Compound; Symmetry; Method; Result; experimental value
IrNdSi3; I4mm, no. 107; r²SCAN; "resistivity ρa at T = 300 K 27 μΩ-cm; ρc(300 K) 28 μΩ-cm"; -
PtMg2Sr; Cmcm, no. 63; r²SCAN; "resistivity ρa at T = 300 K 22 μΩ-cm; b-axis resistivity at 300 K 28 μΩ-cm; ρc(300 K) 14 μΩ-cm"; -
Ni3Fe; C2/m, no. 12; PBEsol; "resistivity ρa at T = 300 K 2.4 μΩ-cm; b-axis resistivity at 300 K 2.2 μΩ-cm; ρc(300 K) 2.3 μΩ-cm"; -
Sc3Sb2Te; P6_3/mmc, no. 194; r²SCAN; "resistivity ρa at T = 300 K 20 μΩ-cm; ρc(300 K) 140 μΩ-cm"; -
RhYB4; Pbam, no. 55; PBEsol; "resistivity ρa at T = 300 K 34 μΩ-cm; b-axis resistivity at 300 K 32 μΩ-cm; ρc(300 K) 60 μΩ-cm"; -
AlHf4C2S; P-6m2, no. 187; r²SCAN; "resistivity ρa at T = 300 K 16 μΩ-cm; ρc(300 K) 41 μΩ-cm"; -
CrB-type YGe; -; r²SCAN; "resistivity ρa at T = 300 K 93 μΩ-cm; b-axis resistivity at 300 K 42 μΩ-cm; ρc(300 K) 14 μΩ-cm"; resistivity 79 μΩ cm (298 K)
C49 hafnium digermanide; -; r²SCAN; "resistivity ρa at T = 300 K 20 μΩ-cm; b-axis resistivity at 300 K 65 μΩ-cm; ρc(300 K) 19 μΩ-cm"; resistivity 58.7 μΩ cm, resistivity 170 μΩ cm (polycrystal, 293 K, four-probe)